{"compound": "C6H12Cl2HgN4Se3", "space_group": "P-1", "method": "rVV10", "remark": "doubtful: it relaxed to a cell whose proportions differ from the given one's by over 8%", "calculated E_gap [eV]": 1.71}
{"compound": "Ca3PdGa3Ge2", "space_group": "P-62m", "method": "LDA", "calculated E_gap [eV]": 0.00}
{"compound": "SnSSe", "space_group": "Pbcm", "method": "TASK", "calculated E_gap [eV]": 2.49, "lab value": "SnSSe (alloy, P-3m1): band gap 1.59 eV (nanostructure, diffuse reflectance)"}
{"compound": "N", "space_group": "Immm", "system": "at 4.5 GPa", "method": "r2SCANh", "calculated E_gap [eV]": 8.00, "lab value": "N2 (Pa-3): optical gap 8.5 eV (film, 6 K, VUV absorption)"}
{"compound": "Cu2HfSSe2", "space_group": "C2/m", "system": "+1.2% uniaxial strain along [010]", "method": "HSE06", "calculated E_gap [eV]": 1.60}
{"compound": "KBa2O6I", "space_group": "Fm-3m", "method": "r²SCAN", "calculated E_gap [eV]": 3.32}
{"compound": "GeF4", "space_group": "C2/c", "method": "LDA", "calculated E_gap [eV]": 5.77}
{"compound": "Ca5BiPO2", "space_group": "Cm", "method": "HSEsol", "calculated E_gap [eV]": 2.00}
{"compound": "C17H15NO4", "space_group": "P1", "system": "-1% biaxial strain in the (001) plane", "method": "B3LYP", "calculated E_gap [eV]": 3.69}
{"compound": "cubic RbMnCl3", "method": "HSE06", "calculated E_gap [eV]": 5.47}
{"compound": "InNbO4", "space_group": "Cc", "method": "HSE06", "calculated E_gap [eV]": 4.40}
{"compound": "Mn2CoAl3", "space_group": "P4/mmm", "system": "+3% biaxial strain in the (001) plane", "method": "rSCAN", "remark": "doubtful", "calculated E_gap [eV]": 0.00}
{"compound": "MgLa2VO6", "space_group": "R-3", "method": "HSE06", "calculated E_gap [eV]": 2.80}
{"compound": "Bi2O2Se", "space_group": "I4/mmm", "system": "+1.5% shear strain between [001] and [100]", "method": "HSE06", "calculated E_gap [eV]": 1.14}
{"compound": "Cs2NaFeI6", "space_group": "P-3m1", "method": "HSE06", "calculated E_gap [eV]": 1.61}
{"compound": "Co2N", "space_group": "Pbcn", "method": "HSEsol", "calculated E_gap [eV]": 0.00}